First-principles data

Calculations on Ge2 O6 Sn1 Ti1 (space group P4mm) with WC yield a harmonic mean of the directional hole effective masses of 0.749 m0.
With DFT-PBE, we obtain for I3 N3 Ni2 Sc2 (space group P-6m2) a theoretical density of 5.446 g/cm^3, a mean nearest-neighbour distance of 2.305 Å, an a-axis length of 3.848 Å, a cell parameter along the c axis of 14.98 Å and an average distance from the I site to the atoms in its nearest-neighbour shell of 2.757 Å.
Calculations on Al1 Bi4 Cd1 Sr2 (space group I-4m2) with DFT-PBE yield a cell volume per atom of 31.5 Å3/atom.
Calculations on Fe1 Pd2 Pt1 (space group Fmmm) (opposite spins on successive (010) layers) with DFT-r2SCAN yield a net magnetization of 0.00 μB per atom.
Calculations on cubic hafnium oxide with HSE06@PBE yield a calculated band gap of 5.53 eV. Measurements on HfO2 (phase not stated) find a band gap of 5.8 eV (approximate).
Calculations on InAl3O6 (space group R3) with DFT-PBE yield a lowest Γ-point phonon frequency excluding acoustic modes (imaginary reported as negative) of 169.2 cm-1.
With DFT-r2SCAN, we obtain for Mo2 Se1 Te7 W2 (space group Pm) a near-Fermi-level density of states (DOS, window half-width ≈ 0.4 eV) of 0.274 states/eV per atom.
Calculations on ScTaO4 (scandium tantalate) (space group C2/c) with DFT-PBEsol yield a ΔHf of -3.24 eV/atom.
With r2SCAN+rVV10, we obtain for NiSb2F12 (nickel(II) hexafluoroantimonate) (space group P-1) a largest on-site spin moment of 1.782 μB.
With PET-MAD-S 1.6 (machine-learned potential), we obtain for Pt6InAs (space group P4/mmm) an incompressibility of 187 GPa.
With DFT-PBEsol, we obtain for Cu7 O4 Tl1 (space group C2/m) a harmonic mean of the directional hole effective masses of 0.363 m0, a modulus of rigidity (Hill average) of 6.59 GPa, a Young's modulus E in the Hill approximation of 19.29 GPa, a Poisson's ratio (Hill) of 0.463 and a polycrystalline longitudinal sound velocity of 3.694 km s⁻¹.
Calculations on Ba2 Fe3 La1 O9 (space group P-3m1) (+1% strain applied along the [11-20] axis) with DFT (LDA) yield a near-Fermi-level density of states (DOS, window half-width ≈ 0.4 eV) of 0.341 states/eV per atom, a spin polarization around the Fermi energy of -48.57 %, a largest on-site spin moment of 2.590 μB, a strain energy of 0.890 meV per atom and a uniaxial normal stress (compression negative) of 2.746 GPa.
With revTPSS, we obtain for Ga1 In1 O3 (space group R32) a cell volume per atom of 11.4 Å3/atom. Experiment gives Ga1 In1 O3 (P63/mmc) a volume of 11.42 Å³/atom (diffraction).
Calculations on HfZrO4 (HZO) (space group Pc) (+0.75% strain applied along the [001] axis) with PET-OMat-S (machine-learned potential) yield a cell volume per atom of 11.9 Å3/atom.
Calculations on Cd1 N2 Ti1 (space group R-3m) ((0001)-plane biaxial strain: +0.8%) with DFT-PBEsol yield an a-axis length of 3.124 Å, a cell parameter along the c axis of 15.99 Å, a theoretical density of 6.938 g/cm^3, a mean nearest-neighbour distance of 2.174 Å, a shortest N nearest-neighbour distance of 2.096 Å and a d_max from N to its first coordination shell of 2.096 Å.
With DFT-PBE, we obtain for Cu1 Ga1 S1 Se1 (space group Pmm2) ((001)-plane biaxial strain: -2%) a d_max from S to its first coordination shell of 2.361 Å and an εzz (z normal to the (001) plane) of 2.322 %.
With SevenNet-0 (machine-learned potential), we obtain for As1 Nb4 P3 (space group C2) a ΔHf of -0.87 eV/atom.
Calculations on rhombohedral barium titanate with SevenNet-0 (machine-learned potential) yield a cell volume per atom of 13.5 Å3/atom. In the lab, it shows a volume of 12.84 Å³/atom (diffraction).
With Stillinger-Weber (force field), we obtain for Hg4TeSeS2 (space group Cm) a cell volume per atom of 27.8 Å3/atom.
Calculations on Ge1 Hf1 Si1 (space group Fdd2) (at 1.5 GPa) with PET-MAD-S 1.6 (machine-learned potential) yield a cell volume per atom of 16.6 Å3/atom.
Calculations on KGeI3 (space group Pm-3m) with DFT-r2SCAN yield a ΔHf of -0.96 eV/atom.
Calculations on a nanosheet of Ge1 Se4 Sn1 (ε_biax = +1.2% in plane) with SCAN yield a calculated minimum direct band gap of 0.661 eV.
Calculations on N2 Nb1 Ti1 (space group P-6m2) with DFT-r2SCAN yield a near-Fermi-level density of states (DOS, window half-width ≈ 0.2 eV) of 0.161 states/eV per atom, an average Fermi velocity of 2.340 10⁵ m/s, a spin polarization around the Fermi energy of -51.96 % and a largest on-site spin moment of 0.528 μB.
With DFT-r2SCAN, we obtain for Ni6In2BiSb (space group Pmm2) (+1% biaxial strain in the (100) plane) a d_max from Sb to its first coordination shell of 2.717 Å and an εzz (z normal to the (100) plane) of -0.963 %.